Computed values

Calculations on Nb2O5 (Pmm2, #25) (under biaxial strain of +1.5% in the (001) plane) with GGA-PBE yield a maximum distance from O to its first-shell neighbors of 2.116 Å and an out-of-plane strain ε⊥ for the (001) orientation of -0.993 %.
With GGA-PBEsol, we obtain for L12 TaCo3 (under biaxial strain of -1.5% in the (111) plane) a lattice parameter along the a axis of 3.562 Å, a density of 13.15 g cm⁻³, a nearest-neighbor distance averaged over all atoms of 2.499 Å, a shortest Co–neighbor distance in the first coordination shell of 2.499 Å, a maximum distance from Co to its first-shell neighbors of 2.539 Å and an out-of-plane strain ε⊥ for the (111) orientation of 0.841 %. Experimentally, unstrained TaCo3 (Pm-3m) has a = 3.647 Å (295 K). Experimentally, unstrained TaCo3 (α, Cu3Au type, Pm-3m) has a density of 12.25 g/cm³ (X-ray density, metastable phase, X-ray diffraction).